## In₂GaB₃N₃P₃ (#157)
PET-OMat-S+D3(BJ) (machine-learned potential) results
elastic constant C44: 57.54 GPa
highest phonon frequency at q = 0 for the cell used in the calculation: 921.5 cm-1

## defect chalcopyrite zinc aluminum selenide
r²SCAN results
elastic constant C44: 38.73 GPa
Poisson's ratio (Voigt–Reuss–Hill average): 0.245
vL (polycrystal): 4.367 km/s
polycrystalline shear wave velocity: 2.537 km/s
Debye temperature from elastic constants: 289.8 K

## AuGaAl intermetallic (#99)
MACE-MPA-0 (machine-learned potential) results
elastic constant C44: 18.59 GPa
Poisson's ratio (Voigt–Reuss–Hill average): 0.426
vL (polycrystal): 3.099 km/s
polycrystalline shear wave velocity: 1.114 km/s
Debye temperature from elastic constants: 141.9 K

## Hf₃SeS₅ (#157)
PET-OMAD-S+D3(BJ) (machine-learned potential) results
elastic constant C44: 20.15 GPa
Poisson's ratio (Voigt–Reuss–Hill average): 0.215

## ScIn₃Ga₂Al₂O₁₂ (#146)
MACE-MPA-0+D3(BJ) (machine-learned potential) results
elastic constant C44: 79.37 GPa
highest phonon frequency at q = 0 for the cell used in the calculation: 667.0 cm-1
mixing energy relative to In₂GaAlO₆ and Sc₂GaAlO₆ in the R3 structure: 5.023 meV/atom
Poisson's ratio (Voigt–Reuss–Hill average): 0.287
vL (polycrystal): 6.876 km/s
polycrystalline shear wave velocity: 3.757 km/s

## InGaSe2 (R3m)
PET-MAD-S 1.6+D3(BJ) (machine-learned potential) results
elastic constant C44: 10.17 GPa

## AgInTe2 (I-42d)
GGA-PBEsol results
elastic constant C44: 20.23 GPa
Poisson's ratio (Voigt–Reuss–Hill average): 0.353
vL (polycrystal): 3.259 km/s
polycrystalline shear wave velocity: 1.551 km/s
Debye temperature from elastic constants: 162.0 K
expt.: longitudinal speed of sound 3.159 km/s (diamond-like, ceramic, ultrasonic resonance interference), transverse speed of sound 1.516 km/s (diamond-like, ceramic, ultrasonic resonance interference), Debye temperature 155.9 K (extrapolated to 0 K)

## Sn₅SiGe₆ (#156)
MACE-MPA-0 (machine-learned potential) results
elastic constant C44: 21.50 GPa

## GaAlNP (#156)
SevenNet-l3i5 (machine-learned potential) results
elastic constant C44: 44.33 GPa
Poisson's ratio (Voigt–Reuss–Hill average): 0.336
vL (polycrystal): 6.465 km/s
polycrystalline shear wave velocity: 3.212 km/s
Debye temperature from elastic constants: 433.9 K

## Y₂ScAlN₄ (yttrium scandium aluminum nitride) (#166)
SevenNet-0 (machine-learned potential) results
elastic constant C44: 98.20 GPa

## Ga₅PAs₄ (#160)
PET-OMAD-S+D3(BJ) (machine-learned potential) results
elastic constant C44: 33.90 GPa
Poisson's ratio (Voigt–Reuss–Hill average): 0.273
Vickers hardness HV from an empirical formula: 5.894 GPa
vL (polycrystal): 4.883 km/s
polycrystalline shear wave velocity: 2.727 km/s
Debye temperature from elastic constants: 325.1 K

## Zn₅Se₂Te₃ (#160)
Stillinger-Weber (force field) results
elastic constant C44: 22.99 GPa

## Ga₂Al₃P₄As (#160)
PET-OMat-S (machine-learned potential) results
elastic constant C44: 41.39 GPa

## Hf₃Zr intermetallic (#187)
PET-OMat-S (machine-learned potential) results
elastic constant C44: 45.81 GPa
Poisson's ratio (Voigt–Reuss–Hill average): 0.280
vL (polycrystal): 3.868 km/s
polycrystalline shear wave velocity: 2.140 km/s
Debye temperature from elastic constants: 250.9 K

## InGaS₂ (indium gallium sulfide) (#186)
SevenNet-0+D3(BJ) (machine-learned potential) results
elastic constant C44: 6.27 GPa

## VCoSi (vanadium cobalt silicide) (#216)
GGA-PBE results
elastic constant C44: 112.2 GPa

## TaNbN₂ (tantalum niobium nitride) (#187)
PET-OMat-S (machine-learned potential) results
elastic constant C44: 194.2 GPa

## WAlN₂ (tungsten aluminum nitride) (#156)
SevenNet-0 (machine-learned potential) results
elastic constant C44: 22.92 GPa
Poisson's ratio (Voigt–Reuss–Hill average): 0.392
vL (polycrystal): 5.269 km/s
polycrystalline shear wave velocity: 2.219 km/s
Debye temperature from elastic constants: 329.6 K

## V3Mn3Sn2 (P-6m2)
PET-OMat-S (machine-learned potential) results
elastic constant C44: 53.81 GPa
Poisson's ratio (Voigt–Reuss–Hill average): 0.286
vL (polycrystal): 4.706 km/s
polycrystalline shear wave velocity: 2.576 km/s
Debye temperature from elastic constants: 350.4 K

## LaSi₂NbO₈ (#119)
MACE-MPA-0 (machine-learned potential) results
elastic constant C44: 43.69 GPa
Poisson's ratio (Voigt–Reuss–Hill average): 0.349
vL (polycrystal): 7.079 km/s
polycrystalline shear wave velocity: 3.413 km/s
Debye temperature from elastic constants: 495.5 K

## Cd₄ZnTe₅ (cadmium zinc telluride) (#160)
bond-order (force field) results
elastic constant C44: 16.03 GPa
Poisson's ratio (Voigt–Reuss–Hill average): 0.313
vL (polycrystal): 3.275 km/s
polycrystalline shear wave velocity: 1.710 km/s
Debye temperature from elastic constants: 178.2 K

## Hf₂WTi₂C₅ (hafnium tungsten titanium carbide) (#160)
PET-OMAD-S (machine-learned potential) results
elastic constant C44: 194.5 GPa
Poisson's ratio (Voigt–Reuss–Hill average): 0.230

## Al3BiO6 (R3)
MACE-MPA-0 (machine-learned potential) results
elastic constant C44: 70.43 GPa
highest phonon frequency at q = 0 for the cell used in the calculation: 724.3 cm-1
Poisson's ratio (Voigt–Reuss–Hill average): 0.290
vL (polycrystal): 6.740 km/s
polycrystalline shear wave velocity: 3.667 km/s
Debye temperature from elastic constants: 559.5 K

## CoNiCu intermetallic (#156)
EAM (force field) results
elastic constant C44: 60.01 GPa